When Th3N4 in R-3m is calculated with r²SCAN, the ΔH_f is -1.8 eV atom⁻¹. Experiment gives it a formation enthalpy of -309 kcal/mol (298 K). When CuAu-type NaBi is calculated with r²SCAN+rVV10, the ΔH_f is -0.4 eV atom⁻¹. Measurements on NaBi (P4/mmm) find a formation enthalpy of -63.5 kJ/mol (powder). When Cr5Si in Cmmm is calculated with r²SCAN, the ΔH_f is -0.1 eV atom⁻¹. We ran r²SCAN on MoCrAl2B2 in #38 and found that its ΔH_f is -0.4 eV atom⁻¹. When InAsO4 in #88 is calculated with r²SCAN, the ΔH_f is -1.6 eV atom⁻¹. As measured, InAsO4 (phase not stated) has a formation enthalpy of -233.8 kcal/mol (298 K). When SbTeBr in #156 is calculated with r²SCAN+rVV10, the ΔH_f is -0.4 eV atom⁻¹. When Sr3Ta2O7 in #139 is calculated with r²SCAN, the ΔH_f is -3.1 eV atom⁻¹. We ran r²SCAN on Cu4S3Br in #31 and found that its ΔH_f is -0.3 eV atom⁻¹. When CaMg2N2 in P-3m1 is calculated with r²SCAN, the ΔH_f is -1.0 eV atom⁻¹. When Ca2NI in R-3m is calculated with r²SCAN+rVV10, the ΔH_f is -1.4 eV atom⁻¹. When BaZn in #221 is calculated with r²SCAN, the ΔH_f is -0.2 eV atom⁻¹. We ran r²SCAN on Ba3Si6O9N4 in P3 and found that its ΔH_f is -2.6 eV atom⁻¹. When ZnMoN2 in #186 is calculated with r²SCAN, the ΔH_f is -0.4 eV atom⁻¹. We ran r²SCAN on Ag3Ni3TeO8 in #12 and found that its ΔH_f is -0.8 eV atom⁻¹. When AgCuCdSiSe4 in #82 is calculated with r²SCAN, the ΔH_f is -0.5 eV atom⁻¹. When Ca2VO3 in #12 is calculated with r²SCAN+U, the ΔH_f is -2.9 eV atom⁻¹. When Al2SiSe in #122 is calculated with r²SCAN, the ΔH_f is -0.4 eV atom⁻¹. We ran r²SCAN on KAs4O6(N3) in #191 and found that its ΔH_f is -1.0 eV atom⁻¹. When Y3Sc2Rh3 in #63 is calculated with r²SCAN, the ΔH_f is -0.8 eV atom⁻¹. When VFe4Co in P4/mmm is calculated with r²SCAN, the ΔH_f is -0.1 eV atom⁻¹. We ran r²SCAN on MnCoCuGe2 in #51 and found that its ΔH_f is -0.1 eV atom⁻¹. When tetragonal zircon BiVO4 is calculated with HSE06, the ΔH_f is -2.0 eV atom⁻¹. When In2BiAs in #122 is calculated with r²SCAN, the ΔH_f is -0.2 eV atom⁻¹. We ran r²SCAN on Zr2TcRh in #225 and found that its ΔH_f is -0.7 eV atom⁻¹.